Computed values

Formula  Space group  System  Theory  Volume per atom [Å³/atom]  expt.
rock-salt CsF  -  -  WC  27  volume = 27.11 Å³/atom (diffraction)
rhombohedral ZnMoF6  No. 148  -  HISS  14  -
tetragonal BaCaW2S8  No. 82  -  DFT-PBEsol  25  -
omega-phase Zr  -  -  DFT-r2SCAN  23  Zr (Im-3m): volume = 23.72 Å³/atom (diffraction)
fct CoPt  -  +1% uniaxial strain along [001]  DFT-r2SCAN  13  unstrained CoPt (P4/mmm): volume = 13.34 Å³/atom (diffraction)
triclinic TiW4  No. 2  -  DFT-HSE06  16  -
monoclinic Au5In  No. 12  -  DFT-PBEsol  18  -
rhombohedral NbTi2Se6  No. 148  -  rVV10  23  -
tetragonal Sr2CuO2F2  No. 139  -  DFT (LDA)  13  -
monoclinic Al2GaB2P5  No. 8  +4.5% uniaxial strain along [010]  DFT-r2SCAN  17  -
orthorhombic B6N5Sb  No. 25  -  DFT-PBEsol  8  -
cubic MgY3N  No. 221  +1.5% biaxial strain in the (001) plane  PET-OMAD-S (machine-learned potential)  23  -
TiNb4  Fmmm  -  r²SCAN+SOC  18  -
trigonal CaMg2P2  No. 164  -  PET-MAD-S 1.6 (machine-learned potential)  22  -
tetragonal FrTl2NbS4  No. 121  -0.8% uniaxial strain along [110]  DFT-r2SCAN  33  -
rhombohedral MgCd4S2Se3  No. 160  -  DFT-r2SCAN  27  -
hexagonal HgO  -  +2.4% uniaxial strain along [0001]  MACE-MPA-0+D3(BJ) (machine-learned potential)  17  unstrained HgO (Imm2): volume = 16.13 Å³/atom (diffraction)
monoclinic CaO2  No. 15  +3% uniaxial strain along [010]  PET-MAD-S 1.6 (machine-learned potential)  12  -
hcp Ag  P63/mmc  +2% biaxial strain in the (11-20) plane  DFT-r2SCAN  18  unstrained Ag (P63/mmc): volume = 17.81 Å³/atom (diffraction)
cubic Co2Si  No. 225  -  DFT-r2SCAN  12  Co2Si (Pnma): volume = 10.89 Å³/atom (diffraction)
beta-Sn  I41/amd  -1% biaxial strain in the (110) plane  GFN1-xTB (tight binding)  22  unstrained Sn (I41/amd): volume = 27.05 Å³/atom (diffraction)
orthorhombic ScGe2  No. 63  -  HSE12s  18  -
tetragonal Co2Ni4In2BC  No. 139  -  SOGGA11  12  -
cubic Ba2SrNa  No. 216  -  DFT-HSE06  59  -